Simulation summary

Q: What does HSE give for the (10-10) surface of h-MgO in P63/mmc (15.2 Å film)?
A: The calculated electronic band gap is 4.52 eV.
Experimentally, bulk MgO (Fm-3m) has a band gap of 7.8 eV.

Task: estimate the HSE06@PBE result for ordered Mg$_{0.25}$Cd$_{0.25}$Zn$_{0.5}$O in P1, #1.
Answer: calculated electronic band gap 2.32 eV

Task: estimate the HSE06+D3(BJ) result for the (111) surface of cubic Ag2O in Pn-3m (5.4 Å film).
Answer: calculated electronic band gap 1.63 eV
Experimentally, bulk Ag2O (Pn-3m) has a band gap of 1.2 eV (300 K).

Q: What does r2SCAN+D3(BJ) give for a sheet of Janus SnSSe in P3m1 (5 layers)?
A: The calculated electronic band gap is 0.50 eV.
When SnSSe (alloy, P-3m1) is measured, the band gap is 1.59 eV (nanostructure, diffuse reflectance).

Q: What does PW91 give for a film, in (001) orientation, of iron monoboride (FeB) (thickness ≈ 7 Å, Ga substituted for the outermost B)?
A: The calculated electronic band gap is 0.00 eV.

Task: estimate the LDA (VWN) result for a sheet of PbBr2 in Pnma (1 layer).
Answer: calculated electronic band gap 2.64 eV

Q: What does DFT-LDA give for ordered In$_{0.75}$Ga$_{0.25}$Te(100) in I$\bar{4}$2m, #121 (12.4 Å thick layer) (remark: doubtful: the gap is so narrow that the bands may be crossed or inverted)?
A: The calculated electronic band gap is 0.09 eV.

Q: What does GGA-PBEsol give for an ultrathin sheet of Nb$_2$ScYSe$_{12}$?
A: The calculated electronic band gap is 0.00 eV.